Calculated properties

| compound | space group | system | theory | remark | result | experiment |
|---|---|---|---|---|---|---|
| MgZr<sub>2</sub>O<sub>5</sub> | Cmcm, No. 63 | (001) in-plane biaxial strain of +1.5% | GGA-PBEsol | - | V/N 13.6 Å³/atom | - |
| Ga<sub>2</sub>AlP<sub>3</sub> | P3m1, No. 156 | - | r²SCAN | - | wavenumber of the lowest-lying optical phonon at the Brillouin zone centre (negative if imaginary) 54.21 cm^-1 | - |
| TiZr<sub>2</sub>Ta<sub>5</sub>Si<sub>4</sub> | Cmm2, No. 35 | -3% uniaxial strain parallel to [010] | rSCAN | - | electronic DOS in a window of about ±0.4 eV centered on the Fermi energy 0.549 states/eV per atom | - |
| W2S3Te | Pmc21 | -3.6% uniaxial strain along [100] | PBE+D3(BJ) | - | V/N 18.8 Å³/atom | - |
| ZrGeO<sub>4</sub> | Pmmm, No. 47 | - | GGA-PBE | - | v<sub>t</sub> (polycrystal) 4.143 km s⁻¹; Debye temperature Θ<sub>D</sub> from the average sound velocity 607.4 K | - |
| hcp Cu | P6<sub>3</sub>/mmc, No. 194 | - | EAM (force field) | without LO-TO splitting | ω<sub>max</sub>(Γ) 260 cm^-1 | - |
| LiMn<sub>3</sub>Fe<sub>2</sub>O<sub>8</sub> | R3m, No. 160 | - | GGA-PBEsol | - | a-axis length 5.724 Å; cell length c 13.96 Å; density ρ 5.172 g/cc; avg. NN distance r<sub>NN</sub> 1.908 Å; shortest bond length from O to its first coordination sphere 1.899 Å; longest O bond length in the first coordination shell 1.954 Å | - |
| ordered In<sub>0.2</sub>Ga<sub>0.8</sub> | P4/nbm, No. 125 | - | AM05 | - | electronic DOS in a window of about ±0.2 eV centered on the Fermi energy 0.378 states/eV per atom | - |
| ScBiAl<sub>2</sub>O<sub>6</sub> | R3, No. 146 | - | GGA-PBEsol | - | density ρ 6.485 g/cc; avg. NN distance r<sub>NN</sub> 1.953 Å; a-axis length 5.217 Å; cell length c 13.16 Å; average nearest-neighbor distance at the 6-coordinate Bi site 2.385 Å | - |
| Ta<sub>2</sub>VN<sub>3</sub> | P-6, No. 174 | - | GGA-PBEsol | - | V/N 10.5 Å³/atom | - |
| FeCoSi | P-3m1, No. 164 | (0001) in-plane biaxial strain of -1.2% | GGA-PBE | - | net spin moment 0.95 μB per atom | - |
| ordered Ga<sub>0.5</sub>Al<sub>0.5</sub>P | Pmm2, No. 25 | - | PET-MAD-S 1.6 (machine-learned potential) | - | ΔE relative to the Pm ordered structure (44% unlike pairs) 0.762 meV atom⁻¹ | - |
| PbCd2S3 | Cc | P1 order | RPBE | - | formation energy -0.53 eV/atom | - |
| YLuAl2O6 | P-3m1 | (10-10) biaxial strain, ε = +2% | r²SCAN | - | V/N 11.8 Å³/atom | - |
| SnSi<sub>5</sub>C<sub>6</sub> | P3m1, No. 156 | under 15 GPa | GGA-PBEsol | - | a-axis length 3.090 Å; cell length c 15.26 Å; density ρ 4.359 g/cc; avg. NN distance r<sub>NN</sub> 1.861 Å; shortest bond length from C to its first coordination sphere 1.806 Å; longest C bond length in the first coordination shell 2.012 Å | - |
| HfS<sub>3</sub> | P2<sub>1</sub>/m, No. 11 | - | PET-OMat-S+D3(BJ) (machine-learned potential) | - | bulk modulus B<sub>0</sub> 43 GPa | - |
| Sb<sub>2</sub>O<sub>3</sub> | Pccn, No. 56 | +4.5% biaxial strain in (001), no Poisson relaxation | HSE06@PBE | - | calculated minimum direct energy gap 3.233 eV | unstrained Sb2O3 (orthorhombic, Pccn): optical gap = 3.3 eV |
| rock-salt LiCl | - | +2% biaxial strain in (001), no Poisson relaxation | GGA-PBE | - | E<sub>strain</sub> 2.946 meV atom⁻¹; average of the two in-plane principal stresses (tension taken as positive) 1.303 GPa | - |
| ScZn<sub>2</sub>Se<sub>3</sub>F | P-6m2, No. 187 | - | SCAN | - | calculated E<sub>g</sub> 1.33 eV | - |
| MoTeSe | P3m1, No. 156 | - | r2SCAN+rVV10 | - | calculated E<sub>g</sub> 0.00 eV | - |
| Mo4S3Te5 | Cm | - | r2SCAN+rVV10 | - | shortest bond length from Mo to its first coordination sphere 2.422 Å; longest Mo bond length in the first coordination shell 2.740 Å | - |
| GeBi<sub>4</sub>Te<sub>7</sub> | P-3m1, No. 164 | - | GFN1-xTB (tight binding) | - | V/N 28.9 Å³/atom | - |
| anatase TiO<sub>2</sub> | I4<sub>1</sub>/amd, No. 141 | +1% uniaxial strain parallel to [110] | GGA-PBEsol | without LO-TO splitting | ω<sub>max</sub>(Γ) 619 cm^-1 | unstrained TiO2 (anatase, I41/amd): highest zone-centre phonon = 639 cm⁻¹ (powder, Raman) |
| GeS | - | 2D sheet | rSCAN | doubtful: it relaxed to a cell whose proportions differ from the given one's by over 8% | ionisation energy 5.38 eV | - |
| Mo<sub>2</sub>F<sub>5</sub> | C2/c, No. 15 | at the lattice parameters of Cr<sub>2</sub>F<sub>5</sub> | GGA-PBEsol | - | electronic DOS in a window of about ±0.4 eV centered on the Fermi energy 0.171 states/eV per atom; electron spin polarization in an energy window around E<sub>F</sub> 8.37 % | - |
| FeB-type TiSi | - | +3% biaxial strain in (100), no Poisson relaxation | DFT-LDA | - | electronic DOS in a window of about ±0.2 eV centered on the Fermi energy 0.316 states/eV per atom; E<sub>strain</sub> 29.54 meV atom⁻¹; average of the two in-plane principal stresses (tension taken as positive) 10.41 GPa | - |
| BaSrFeBiO<sub>6</sub> | F-43m, No. 216 | under 2 GPa | optB86b-vdW | not the ground state | net spin moment 0.29 μB per atom | - |
| B32 LiGa | - | - | PET-MAD-S 1.6 (machine-learned potential) | - | bulk modulus B<sub>0</sub> 48 GPa | - |
| HfZr<sub>3</sub>Ti<sub>2</sub>N<sub>6</sub> | Cm, No. 8 | - | PET-OMat-S (machine-learned potential) | - | VRH shear modulus G 134.8 GPa; Hill Young's modulus E<sub>H</sub> 340.5 GPa | - |
| Mo<sub>4</sub>AlS<sub>8</sub> | F-43m, No. 216 | - | GGA-PBE | - | net spin moment 0.00 μB per atom | - |
| ZrNi<sub>3</sub> | Pm-3m, No. 221 | - | GGA-PBEsol | doubtful: the average over energy may be far from the value at the Fermi level itself, and can even change the other way | electronic DOS in a window of about ±0.2 eV centered on the Fermi energy 1.161 states/eV per atom; average Fermi velocity 1.167 10⁵ m/s | - |
| ordered Sn<sub>0.5</sub>Ge<sub>0.5</sub>Se<sub>0.5</sub>Te<sub>0.5</sub> | Pm, No. 6 | +0.8% uniaxial strain parallel to [010] | rev-vdW-DF2 | - | V/N 27.9 Å³/atom | - |